Simulation summary

PBE0 predicts that CdMnSe2 in Cm ((001)-plane biaxial strain: +1.6%) has a calculated band gap E_g of 2.68 eV. PBEsol+DMFT gives Y2Pt3PdAl2 in P3m1 a calculated band gap E_g of 0.00 eV. r2SCAN gives Pt4CuZn3 in I4/mmm ((110)-plane biaxial strain: -3%) a calculated band gap E_g of 0.00 eV. HSE06 predicts that LaTi2B2 in I4/mmm has a calculated band gap E_g of 0.00 eV. HSE06 gives In6AlP5Sb2 in R3m (+2.4% biaxial strain in the (0001) plane, other dimensions held) a calculated band gap E_g of 0.00 eV. evGW@r2SCAN predicts that Si in C2/m ((010)-plane biaxial strain: +2.4%) has a calculated band gap E_g of 1.24 eV. In experiments on unstrained Si (diamond cubic, Fd-3m), the band gap is 1.1 eV. r2SCAN predicts that Ir2CuAl4 in R-3m has a calculated band gap E_g of 0.00 eV. MS2 gives AgSnTlS3 in Cmcm (+1.6% biaxial strain in the (001) plane) a calculated band gap E_g of 0.53 eV. r2SCAN predicts that CoNiPd4 in Amm2 (on the lattice of IrNiPd4) has a calculated band gap E_g of 0.00 eV. r2SCAN50 predicts that Mg3Zn3S4Se2 in P3m1 (+2% uniaxial strain along [1-100], other dimensions held) has a calculated band gap E_g of 5.58 eV. LMBJ predicts that BaNa2HfSe4 in I-42m has a calculated band gap E_g of 3.15 eV. HSE06 predicts that Ta3PdPt2 in P4/mmm has a calculated band gap E_g of 0.00 eV. HSE06 gives Hg3ZnS4 in Amm2 (Ima2 order) a calculated band gap E_g of 0.91 eV. rev-vdW-DF2 predicts that SiBiTe3 in P2_1/m has a calculated band gap E_g of 0.00 eV. Measurements on SiBiTe3 (R-3) find a band gap of 0.25 eV (infrared absorption edge). PBE0-1/3 gives CaSbS3 in R-3 a calculated band gap E_g of 3.79 eV. PBEsol predicts that Ag2CdSnSe4 in Aem2 has a calculated band gap E_g of 0.00 eV. HSE06 predicts that Rb2ZnF2I2 in I4/mmm has a calculated band gap E_g of 3.90 eV. r2SCAN+D3(BJ) predicts that GeBi6Te10 in R-3m ((0001)-plane biaxial strain: -1.2%) has a calculated band gap E_g of 0.89 eV. PBEsol predicts that CaPt3CuB in P6/mmm (with the lattice vectors of CaNi3CuB) has a calculated band gap E_g of 0.00 eV. HSE06 predicts that LiVSe2 in R3m ((0001)-plane biaxial strain: +1.5%) has a calculated band gap E_g of 0.66 eV. HSEsol predicts that HfPtTe4 in C2/m has a calculated band gap E_g of 0.00 eV. PBEsol predicts that La2AsN in P4/mmm (+2.4% strain along the [110] axis, no transverse cell relaxation) has a calculated band gap E_g of 0.00 eV. r2SCAN predicts that Co7Ag in Fm-3m has a calculated band gap E_g of 0.00 eV. r2SCAN predicts that Ba2WO5 in Pnma ((001) biaxial strain, ε_∥ = +1.5%, ε_⊥ = 0) has a calculated band gap E_g of 3.18 eV. In experiments on unstrained Ba2WO5 (Pnma), the band gap is 3.9 eV (powder, UV-vis diffuse reflectance).